KGaBr3 in No. 12; r²SCAN (remark: without LO-TO splitting); highest optical phonon frequency at Γ 311 cm^-1
hafnium indium carbide in No. 160; r²SCAN (remark: without LO-TO splitting); highest optical phonon frequency at Γ 600 cm^-1
AgNiIn2Bi2 in No. 22; r²SCAN (remark: without LO-TO splitting); highest optical phonon frequency at Γ 139 cm^-1
antiperovskite Sc3InN in Pm-3m, -3.6% uniaxial strain along [110], other dimensions held; HSE06 (remark: without LO-TO splitting); highest optical phonon frequency at Γ 530 cm^-1
CuGaI4 in I-4, at 2 GPa; r²SCAN (remark: without LO-TO splitting); highest optical phonon frequency at Γ 219 cm^-1
CuAu-ordered copper indium disulfide in No. 115, under biaxial strain of -1.5% in the (110) plane; SevenNet-l3i5+D3(BJ) (machine-learned potential) (remark: without LO-TO splitting); highest optical phonon frequency at Γ 309 cm^-1 [measured: unstrained CuInS2 (I-42d): highest zone-centre phonon = 328 cm⁻¹ (infrared spectroscopy)]
Zr5TiN6 in No. 164; PBEsol (remark: without LO-TO splitting); highest optical phonon frequency at Γ 542 cm^-1
TiCuGeSi in No. 129; PBEsol (remark: without LO-TO splitting); highest optical phonon frequency at Γ 354 cm^-1
YTi3 in No. 63; PBEsol (remark: without LO-TO splitting); highest optical phonon frequency at Γ 234 cm^-1
Ag8SF6 in No. 148, under biaxial strain of +1.5% in the (10-10) plane, other dimensions fixed; r²SCAN (remark: without LO-TO splitting); highest optical phonon frequency at Γ 338 cm^-1
LiCl2 in No. 2; r²SCAN (remark: doubtful; without LO-TO splitting); highest optical phonon frequency at Γ 490 cm^-1
BaPdZn2 in No. 166, in the BaCuZn2 lattice; PET-OMAD-S (machine-learned potential) (remark: without LO-TO splitting); highest optical phonon frequency at Γ 217 cm^-1